MoSeTe (P63mc), sheet, 3 layers
functional: rev-vdW-DF2
remark: doubtful
ionization energy: 5.73 eV

Pb3S2Se (P-3m1)
functional: PET-OMat-S (machine-learned potential)
remark: without LO-TO splitting
maximum zone-center phonon frequency (no LO-TO splitting): 215 cm^-1

AlLiSi (P4/nmm)
functional: MACE-MPA-0 (machine-learned potential)
formation enthalpy: -0.14 eV per atom

NaTl-type CdLi, Hg at the Cd position (HgCd), Hg doping level: 12.5%
functional: GGA-PBEsol
unit cell dimension a: 6.595 Å
average bond length at the dopant site (8 nearest neighbors): 2.851 Å
volume change per atom: -0.128 %

CN2Nb2V (I4/mmm), neutral C monovacancy (v_C), pure-element reservoirs, 30-atom supercell
functional: r²SCAN
E_form: 0.15 eV

AlCu2InO4 (R-3m), neutral Cu antisite on the Al site (CuAl), 32-atom simulation cell
functional: GGA-PBE
average outward displacement of the defect's nearest neighbors: 0.119 Å
largest host-atom relaxation distance: 0.124 Å

AlGaInN3 (11-20) (P3m1), film 4.9 angstroms in thickness
functional: LDA
remark: doubtful: it includes the strain energy of another functional's geometry
γ_surf: 1.88 J/m^2

AgLi2Sn (1 1 0) (Fm-3m), film 6.7 angstroms in thickness
functional: GGA-PBE
remark: doubtful
N(E) within ~0.2 eV of E_F: 0.403 states/eV per atom

AuGe2 (Fm-3m), (311) surface, 9.3 Å film
functional: GGA-PBEsol
average nearest-neighbour interatomic distance: 2.584 Å
film thickness measured between the outermost atomic centers: 7.940 Å
minimum nearest-neighbour distance: 2.492 Å

TiSnS4 (P2/m), sheet, 2 layers
functional: r2SCAN+rVV10
cleaving energy: 0.30 J/m^2

Li4NF (I41/a), (001) surface, 4.9 Å film
functional: PET-MAD-S 1.6 (machine-learned potential)
γ_surf: 0.73 J/m^2

In2AlP2Sb (Imm2), (100) surface, 4.2 Å film
functional: PBEsol+D3(BJ)
remark: doubtful: it includes the strain energy of another functional's geometry
γ_surf: 0.78 J/m^2

monoclinic C5Nb6 (C2/m), B at the C position (BC) (site 1 of 3), B doping level: 6.67%
functional: LDA
N(E) within ~0.4 eV of E_F: 0.312 states/eV per atom

CdPbTe2 (11-20) (R-3m), film 4.4 angstroms in thickness
functional: r²SCAN
remark: doubtful: it includes the strain energy of another functional's geometry
γ_surf: 0.15 J/m^2

CNNbTi (11-20) (R3m), film 6.1 angstroms in thickness
functional: GGA-PBEsol
average nearest-neighbour interatomic distance: 2.038 Å
film thickness measured between the outermost atomic centers: 4.646 Å
minimum nearest-neighbour distance: 1.958 Å

Zr3AlN (Cmcm)
functional: GGA-PBE
unit cell dimension a: 3.369 Å
b: 11.57 Å
lattice parameter c: 9.015 Å
measured: a = 3.369, b = 11.498, c = 8.982 Å (single crystal, single-crystal X-ray diffraction, on the paper's own axes)